Calculated properties

CSi5N8 in No. 82, -1% [001] uniaxial strain | GFN1-xTB (tight binding) | average electron effective mass 0.95 m₀
PtO2, two-dimensional crystal | DFT (PBEsol) | lowest optical-branch frequency at the BZ center (negative for an imaginary mode) 497.2 1/cm
delafossite AgAlO2 in No. 166 | HSE06+D3(BJ) | theoretical bandgap 2.15 eV; vs experiment: band gap = 3.2 eV (3-layer polytype, powder, diffuse reflectance)
Ti2TaNbSi2Ge2 in No. 25, biaxially strained by +2% in the (010) plane, cell otherwise fixed | DFT (PBE) | density of states at the Fermi energy 0.517 states/eV per atom | total energy per atom referenced to zero strain 15.03 meV atom⁻¹ | mean in-plane normal stress in the tension-positive convention 7.326 GPa
PdFe2Co in No. 187, lattice fixed to that of MnFe2Co | DFT (PBE) (remark: doubtful) | net magnetic moment μ 1.42 μ_B/atom
Ag3SBr in No. 155 | PET-OMAD-S (machine-learned potential) | volume 21.8 Å3/atom
GeS2, two-dimensional crystal, uniaxial ΔL/L0 = +3% along the in-plane direction orthogonal to a shortest lattice vector | HSE06@PBE | theoretical bandgap 2.26 eV
Sr2MgWO6 in No. 225, pressure: 2 GPa | DFT (r2SCAN) | volume 12.3 Å3/atom
Mo4N3 in I4/mmm | DFT (PBE) | N(E) within ~0.2 eV of EF 0.871 states/eV per atom
BaNaP6 in No. 8, +2.25% shear deformation between [001] and [010] | DFT (r2SCAN) | mean NN distance 2.403 Å | shortest Ba–neighbor distance in the first coordination shell 3.163 Å | first-shell Ba bond distance (max.) 4.166 Å
CdMn2O3 in C2/m, no spin | DFT (PBEsol) | crystal density 7.422 g/cc | mean NN distance 2.027 Å
VMnZn in No. 40 | DFT (PBE) | crystal density 7.243 g/cc | mean NN distance 2.322 Å | a 7.767 Å | lattice parameter b 8.558 Å | unit-cell parameter c 4.725 Å | mean bond length between the V site and its 16 nearest neighbours 2.856 Å
Cu2ClI in No. 166 | GFN1-xTB (tight binding) (remark: without LO-TO splitting) | highest-frequency Γ mode without LO–TO splitting 192 1/cm
ZrNbMn in Imma | r2SCAN+rVV10 | N(E) within ~0.2 eV of EF 0.820 states/eV per atom | spin polarization near the Fermi level -8.18 % | largest atomic spin magnetic moment 2.317 μ_B
Au5Ga in No. 155 | DFT (PBEsol) | volume 16.8 Å3/atom
SnSi3O8 in P2/m, +0.8% biaxial strain in the (001) plane | DFT (PBE) | hole effective mass (harmonic mean over directions) 1.349 m₀
WMo3O8 in P-6m2 | rev-vdW-DF2 | a 2.821 Å | unit-cell parameter c 19.99 Å | crystal density 7.228 g/cc | mean NN distance 2.040 Å | shortest W–neighbor distance in the first coordination shell 2.048 Å | first-shell W bond distance (max.) 2.048 Å
Ca3Pb in No. 221, uniaxial [001] strain of +1.6%, laterally clamped | DFT (PBE) (remark: doubtful) | N(E) within ~0.2 eV of EF 0.312 states/eV per atom
Pt2CuAl6 in No. 139, (001) biaxial strain, ε = -0.75% | EAM (force field) (remark: without LO-TO splitting) | highest-frequency Γ mode without LO–TO splitting 294 1/cm
Sr2ZrSnO6 in I4/m, on the lattice of Sr2TiSnO6 | HSE03 | theoretical bandgap 5.97 eV
Co3NiSi8 in No. 12 | GFN1-xTB (tight binding) | volume 13.9 Å3/atom
TaWSe4 in No. 187 | rev-vdW-DF2 | volume 21.7 Å3/atom
Fe4CoNi3 in No. 139, -1.5% [001] uniaxial strain | SevenNet-0 (machine-learned potential) | volume 11.3 Å3/atom
InSe, sheet | DFT (r2SCAN) | VBM depth below vacuum 6.22 eV
WS3 in No. 191 | DFT (PBE) (remark: doubtful: it includes the strain energy of another functional's geometry) | relative total energy (P4/nmm phase taken as zero) 40.79 meV atom⁻¹
In2Al3P2As3 in R3m, at 2 GPa | MACE-MPA-0+D3(BJ) (machine-learned potential) (remark: without LO-TO splitting) | highest-frequency Γ mode without LO–TO splitting 432 1/cm
Mg3ZnO4 in P4/mmm | rigid-ion Morse (force field) | volume 9.4 Å3/atom
SnTa2CGe2 in I-4m2 | PET-OMat-S (machine-learned potential) | lowest optical-branch frequency at the BZ center (negative for an imaginary mode) 38.16 1/cm
Y2NAs in No. 156 | PBE0 | theoretical minimum direct energy gap 2.711 eV
HgZn7Te8 in No. 6 | PBE0@PBE | theoretical minimum direct energy gap 2.358 eV
Zn2SbI in No. 187, pressure: 0.5 GPa | DFT (PBEsol) | density of states at the Fermi energy 0.312 states/eV per atom | mean magnitude of the group velocity on the Fermi surface 7.074 10⁵ m/s
Ge2PBr, sheet, +1% biaxial strain in its plane | DFT-LDA | total energy per atom referenced to zero strain 1.250 meV atom⁻¹ | average in-plane stress σ2D (+ tensile, − compressive) 0.964 N/m